Calculated properties

Hf3V2 (space group P3m1) by MACE-MPA-0 (machine-learned potential) -> formation energy 0.25 eV/atom
Zr3TiN4 (space group P4/mmm), +0.75% biaxial strain in the (001) plane by DFT (PBE) -> density of states within about 0.2 eV of the Fermi level 0.384 states/eV per atom, energy relative to the unstrained cell 2.282 meV/atom, mean in-plane stress, positive in tension 4.048 GPa
TaNb2VC2 (space group Cm) by DFT (r2SCAN) -> formation energy -0.60 eV/atom
Ba2BiTaO6 (space group P4/mmm) by DFT (PBE) (remark: doubtful: it includes the strain energy of another functional's geometry) -> formation energy -2.45 eV/atom
Ta3Zr2CrN6 (space group P3m1), keeping the Ta3Mo2CrN6 lattice by DFT (PBEsol) -> mean distance to the nearest neighbour 2.134 Å, mean distance from the Zr site to its 6 nearest neighbours 2.252 Å
ordered Hf0.5Ti0.5O2 (space group I4_1md), at 15 GPa by DFT (r2SCAN) -> hole mass (harmonic mean over directions) 1.851 m_e
ordered Zr0.75Hf0.25O2 (space group P-43m) by DFT (PBE) (remark: doubtful) -> hole mass (harmonic mean over directions) 2.386 m_e
Fe5Pt3Ni2 (space group P4/mmm), at 2.5 GPa by TPSS -> net magnetic moment 1.67 μB/atom
TaW3 (space group Cmmm) by EAM (force field) (remark: without LO-TO splitting) -> highest zone-center phonon frequency 222 cm-1
CaCN2 (space group R-3m), +0.5% biaxial strain in the (0001) plane by SevenNet-0 (machine-learned potential) -> volume 15.0 Å³/atom; vs lab value: unstrained CaCN2 (R-3m): volume 14.54 Å³/atom (diffraction)
2H-TaS2 (space group P63/mmc), at 6 GPa by r²SCAN+D3(BJ)-ATM (remark: without LO-TO splitting) -> highest zone-center phonon frequency 428 cm-1; vs lab value: TaS2 (2H, P63/mmc) at ambient pressure: highest zone-centre phonon 400 cm⁻¹ (Raman spectroscopy)
matlockite-type BaFBr, -2.4% strain applied along the [110] axis by PET-OMat-S (machine-learned potential) -> volume 26.3 Å³/atom; vs lab value: unstrained BaFBr (P4/nmm): volume 25.20 Å³/atom (diffraction)